First-principles data

Ba<sub>4</sub>Sb<sub>2</sub>O (No. 107) by r2SCAN, averaged at 300 K → average hole effective mass 0.39 m₀
Hg2O (P-1) by rVV10 → computed smallest direct band-gap energy E<sub>g</sub>,dir 0.91 eV
L12 TaRh<sub>3</sub> (No. 221) by LDA → density ρ 14.59 g/cm3, D(E<sub>F</sub>) 0.48 per eV per atom
NaLi<sub>2</sub>NbSe<sub>4</sub> (No. 5) by DD-r2SCANH with spin-orbit coupling → computed energy band gap 2.32 eV
Zn<sub>2</sub>PF (No. 4) by r2SCAN+rVV10 → volume per atom 15.8 Å³/atom
Ir<sub>3</sub>Pd<sub>3</sub>Pt<sub>4</sub>H<sub>2</sub> (No. 115) by r2SCAN → total magnetic moment per atom 0.00 μB per atom
Cu<sub>4</sub>TiS<sub>4</sub> (No. 215), temperature: 300 by r2SCAN → r2SCAN Boltzmann-transport lattice thermal conductivity κ<sub>l</sub> along the best-conducting direction at 300 K 4.23 W/m-K, direction-averaged phonon thermal conductivity of the isotopically pure crystal at 300 K from the Boltzmann transport equation with r2SCAN 4.26 W/m-K, four-phonon contribution to the total scattering rate of heat-carrying phonons at 300 K (BTE, r2SCAN) 21 %, MFP below which phonons contribute 50% of κ<sub>lat</sub> at 300 K (r²SCAN, BTE) 76.0 nm, lattice contribution to the thermal conductivity along a at 300 K (Boltzmann transport, r2SCAN functional) 4.23 W/m-K, κ<sub>ph</sub>(300 K) parallel to b from the Peierls–Boltzmann equation at the r²SCAN level 4.23 W/m-K
BaZn<sub>2</sub>Al<sub>2</sub> (No. 129) by r2SCAN → volume per atom 22.5 Å³/atom
rock-salt scandium nitride by HSE06 → computed smallest direct band-gap energy E<sub>g</sub>,dir 2.00 eV, density ρ 4.33 g/cm3 [observed: smallest direct gap 2.1 eV (rock-salt), density 4.21 g/cm³ (B1)]
Cu<sub>3</sub>AsS<sub>4</sub> (No. 215) by r2SCAN → daylight transmittance at a film thickness of 200 nm 0.0 %
BaMo<sub>6</sub>S<sub>8</sub> (No. 148), wavelength: 633, thickness: 10 by PBEsol → b* -4, C*<sub>ab</sub> 5, solar absorptance of a flat surface 60 %, daylight transmittance at a film thickness of 10 nm 33 %, hyperbolic bandwidth 0.00 eV, polarization-dependent reflectance difference (633 nm) 5 points
Ti3NiB4 (Pmmm) by r2SCAN → density ρ 5.24 g/cm3, formation energy with respect to competing phases 17 meV per atom, crystal binding energy relative to isolated atoms 6.35 eV atom⁻¹, D(E<sub>F</sub>) 0.45 per eV per atom
SnO (Pca21) by r2SCAN, averaged at 300 K → average hole effective mass 1.17 m₀
MgHfBi (P4/nmm) by r2SCAN → signed spin polarisation of the current (majority +, minority −) 0.0 %, minimum plasma frequency over all directions 1.01 eV, largest plasma energy ħω_p along any direction 3.69 eV, resistivity–mean free path product 32.2 10⁻¹⁶ Ω m², ρ<sub>0λ</sub> along the optimal transport axis 22.4 10⁻¹⁶ Ω m², (ρλ)_max (worst axis) 278.0 10⁻¹⁶ Ω m²
Y<sub>2</sub>HgS<sub>4</sub> (No. 227), temperature: 300 by r2SCAN → four-phonon contribution to the total scattering rate of heat-carrying phonons at 300 K (BTE, r2SCAN) 14 %, MFP below which phonons contribute 50% of κ<sub>lat</sub> at 300 K (r²SCAN, BTE) 6.6 nm
Mo<sub>11</sub>Rh (No. 71) by time-dependent LDA → position of the main maximum of −Im(1/ε) in TD-DFT 24.9 eV
KCuO (No. 62) by HSE06 → computed smallest direct band-gap energy E<sub>g</sub>,dir 2.64 eV, density ρ 3.09 g/cm3, formation energy with respect to competing phases 28 meV per atom [observed: KCuO (KAgO type, I-4m2): density 3.32 g/cm³ (X-ray density)]
ordered PtIn<sub>1.5</sub>Ga<sub>0.5</sub> (No. 132) by r2SCAN+rVV10 → density ρ 10.86 g/cm3, formation energy with respect to competing phases 23 meV per atom, crystal binding energy relative to isolated atoms 4.44 eV atom⁻¹, D(E<sub>F</sub>) 0.37 per eV per atom
CsTlO (No. 12) by r2SCAN+rVV10 → computed energy band gap 1.77 eV
Ru<sub>2</sub>VGa (No. 225) by r2SCAN → electron-phonon resistivity at 300 K 24.3 μΩ cm
Hg<sub>4</sub>SbCl<sub>5</sub> (No. 1) by r2SCAN+rVV10 with independent particles and HSE06's gap, where absorption reaches 1 per μm (remark: by direct transitions alone, 0.04 eV above the indirect gap) → photon energy at which the absorption coefficient reaches 1 μm⁻¹ 1.72 eV
KGa<sub>5</sub>Sn<sub>8</sub>O<sub>16</sub> (No. 82) by r2SCAN with independent particles and HSE06's gap, at 589 nm → birefringence at 589 nm (if below the direct band gap) 0.042, refractive index n at 589 nm (below the direct band gap) 1.98
L12 NaPb<sub>3</sub> by isotropic Eliashberg theory in PBEsol → superconducting T<sub>c</sub> within the isotropic approximation to Eliashberg theory 4.3 K [observed: superconducting temperature 5.62 K (L1_2)]
Na<sub>2</sub>NbSbO<sub>6</sub> (No. 14) by r2SCAN → density ρ 5.13 g/cm3, formation energy with respect to competing phases 11 meV per atom, crystal binding energy relative to isolated atoms 5.07 eV atom⁻¹
KRhO<sub>2</sub> (No. 166), temperature: 300, grain: 20 by Boltzmann equation in PET-MAD, on a structure that the potential relaxed and DFT didn't → relative weight of the Wigner coherence term in κ<sub>lat</sub> at 300 K (BTE with an ML interatomic potential) 0.0 %, four-phonon scattering rate normalized to the total rate for heat-carrying phonons at 300 K (BTE with MLP force constants) 18 %, phonon mean free path at 50% cumulative lattice thermal conductivity at 300 K (BTE, machine-learning potential) 64.5 nm, mean phonon thermal conductivity κ<sub>ph</sub> at 300 K and 20 nm grain size from the Boltzmann transport equation with a machine-learned interatomic potential 11.12 W/m-K
NaNb<sub>3</sub>O<sub>4</sub> (No. 115) by r2SCAN, from the Fermi surface → average Drude plasma frequency 2.56 eV
LuAu<sub>2</sub>ScO<sub>4</sub> (No. 10) by r2SCAN → density ρ 9.58 g/cm3, formation energy with respect to competing phases 47 meV per atom, crystal binding energy relative to isolated atoms 5.73 eV atom⁻¹
ZnMoN<sub>2</sub> (No. 186) by r2SCAN → computed smallest direct band-gap energy E<sub>g</sub>,dir 1.52 eV, computed band gap with SOC 0.24 eV
hexagonal sodium antimonide (No. 194) by r2SCAN+rVV10 → electron effective mass 0.13 m₀
YHCl (No. 166) by r2SCAN+rVV10 → total magnetic moment per atom 0.00 μB per atom
AlSe (Pnnm) by HSE06 → computed energy band gap 2.33 eV
half-Heusler titanium nickel tin, element: Sn by PBEsol, harmonic → PBEsol frequency of the lowest zone-center optical mode (imaginary given as negative) 226 cm-1, GGA-PBEsol frequency of the top Gamma-point phonon excluding the LO shift 255 cm-1, min ω<sub>ph</sub>(q) over cell-doubling q (PBEsol, < 0 if imaginary) 107 cm-1, most negative phonon frequency (PBEsol, 0 if no imaginary modes) 0 cm-1, maximum phonon frequency (PBEsol) 289 cm-1, ⟨ω<sub>ph</sub>⟩ from PBEsol 198 cm-1 [observed: highest zone-centre phonon 255 cm⁻¹ (Raman spectroscopy)]